PBE+D3(BJ) predicts that 1T-hafnium disulfide (space group No. 164) ((0001) plane strained biaxially by +1.5%) has a CBM effective mass of 0.64 m₀. PET-OMAD-S (machine-learned potential) gives Ga3PAs2 (space group No. 119) a formation energy of -0.34 eV per atom. PET-OMAD-S+D3(BJ) (machine-learned potential) gives Bi6Te5Se (space group P3m1) (-2% biaxial strain in the (0001) plane) a total energy per atom referenced to zero strain of 3.359 meV/atom and an average in-plane normal stress (+ tensile, − compressive) of -0.887 GPa. PET-OMAD-S (machine-learned potential) predicts that ordered CdS0.75Se0.25 (space group No. 12) ((001) plane strained biaxially by -0.5%) has a total energy per atom referenced to zero strain of 0.431 meV/atom and an average in-plane normal stress (+ tensile, − compressive) of -0.677 GPa. PBEsol gives TiTa2Si6 (space group C222) (-2% uniaxial strain along [010]) a V/N of 14.0 Å³/atom. PET-OMat-S (machine-learned potential) predicts that GaAlN2 (space group P3m1) (-1.5% uniaxial strain along [0001]) has a V/N of 11.1 Å³/atom. PBE gives L12 Cu3Au a mass density of 11.90 g/cm3, a mean nearest-neighbour distance of 2.674 Å, a unit-cell parameter a of 3.782 Å and a Cu-site bond length averaged over the 12 nearest neighbours of 2.674 Å. Experiment gives it a = 3.743 Å (L1_2, 293 K). SevenNet-l3i5 (machine-learned potential) gives In2Ga3Sb5 (space group C2) (remark: without LO-TO splitting) a maximum zone-center phonon frequency (no LO-TO splitting) of 181 cm-1. PBEsol gives PtPdNi2Si4 (space group No. 6) (+1.6% equibiaxial strain in (001), other strain components zero) a mean nearest-neighbour distance of 2.358 Å, a shortest bond length from Ni to its first coordination sphere of 2.356 Å and a distance from Ni to its farthest first-shell neighbor of 2.838 Å. rSCAN gives HfSnO4 (space group No. 65) (uniaxial strain ε = +1% along [010]) a calculated smallest valence-to-conduction band gap at the same k-point of 2.982 eV. PBE predicts that Co2Cu2InAl (space group No. 187) has a DOS at the Fermi level of 0.527 states/eV per atom, a spin polarization near the Fermi level of -19.79 % and a highest spin magnetic moment among all atomic sites of 1.068 Bohr magnetons. PBEsol predicts that WCu (space group P4/mmm) (-3% biaxial strain in the (001) plane) has a density of states within about 0.2 eV of the Fermi energy of 0.618 states/eV per atom, a mean Fermi speed of 5.928 10⁵ m/s and an average in-plane normal stress (+ tensile, − compressive) of -10.79 GPa. GFN1-xTB (tight binding) predicts that ordered Si0.5Sn0.5 (space group No. 15) ((001) plane strained biaxially by +1%) has a total energy per atom referenced to zero strain of 1.382 meV/atom and an average in-plane normal stress (+ tensile, − compressive) of 0.844 GPa. PBE gives Ta3NbO10 (space group Amm2) (+0.5% uniaxial strain along [100]) a CBM effective mass of 0.86 m₀. PET-OMat-S (machine-learned potential) gives MgZr11Si8 (space group No. 83) a GH of 82.78 GPa, a polycrystalline Young's modulus (Hill) of 202.5 GPa, an elastic stiffness coefficient c11 of 239.3 GPa, an elastic stiffness coefficient c12 of 54.35 GPa, an elastic stiffness coefficient c13 of 81.45 GPa and an elastic stiffness coefficient c33 of 186.7 GPa. PBE predicts that TiMn4Al8 (space group I4/mmm) (+2.25% shear strain between [110] and [001]) has a mean nearest-neighbour distance of 2.526 Å, a shortest bond length from Mn to its first coordination sphere of 2.439 Å and a distance from Mn to its farthest first-shell neighbor of 2.601 Å. MACE-MPA-0 (machine-learned potential) gives IrPtO4 (space group Pmmm) (-0.5% biaxial strain in the (001) plane) a V/N of 11.1 Å³/atom. HSE06@PBE gives ordered Ga1.5Al0.5O3 (space group No. 8) ((001) plane strained biaxially by +1.5%) a calculated band gap of 4.29 eV. Experimentally, Ga1.5Al0.5O3 (alloy, monoclinic beta, C2/m) has a band gap of 5.15 eV (film, XPS energy loss onset). PBEsol predicts that AgSb2 (space group No. 14) has a V/N of 28.7 Å³/atom. PBE predicts that KSrCO3F (space group No. 187) (+1.5% strain along [0001], no Poisson relaxation) has a CBM effective mass of 0.62 m₀. PBEsol predicts that Lu4CoSn8 (space group No. 25) ((001) plane strained biaxially by +0.5%) has a V/N of 23.3 Å³/atom. PET-MAD-S 1.6 (machine-learned potential) gives MgSnN2 (space group R3m) (+2% biaxial strain in the (11-20) plane) (remark: without LO-TO splitting) a maximum zone-center phonon frequency (no LO-TO splitting) of 679 cm-1. PBEsol gives LaCeAl2Sn2 (space group No. 187) a highest spin magnetic moment among all atomic sites of 0.814 Bohr magnetons. PET-MAD-S 1.6 (machine-learned potential) predicts that K2TaSbO6 (space group P4/mmm) has a lowest optical phonon frequency at Γ (imaginary shown as negative) of 35.78 cm-1. PBEsol gives lanthanum hexaboride (space group No. 221) (+1.5% strain along [001], no Poisson relaxation) a density of states within about 0.2 eV of the Fermi energy of 0.129 states/eV per atom, a total energy per atom referenced to zero strain of 3.347 meV/atom and an axial stress under uniaxial loading (tensile positive) of 7.004 GPa. rVV10 predicts that CdI2-type magnesium chloride ((0001) plane strained biaxially by +1%) (remark: without LO-TO splitting) has a maximum zone-center phonon frequency (no LO-TO splitting) of 324 cm-1. MS2 predicts that Sr2CoTeO6 (space group No. 87) has a magnetic moment per atom of 0.30 μB per atom. SevenNet-0 (machine-learned potential) gives AlCu (space group Pm-3m) (started as P4/mmm) an energy per atom referenced to the CsCl-type structure of 0.00 meV/atom. PBE gives Fe9Ga2Ge (space group No. 139) a formation energy of -0.09 eV per atom. HSE06@PBE gives magnesium silicon arsenide (space group No. 33) a calculated smallest valence-to-conduction band gap at the same k-point of 2.212 eV. In the lab, MgSiAs2 (I-42d) shows a band gap of 1.83 eV. PET-OMat-S (machine-learned potential) predicts that 2H-gallium phosphide has an E − EZB of 5.59 meV/atom. PBEsol gives manganese nickel nitride (space group No. 123) (uniaxial strain ε = -0.5% along [110]) (remark: doubtful) an average transverse strain of 0.140 %.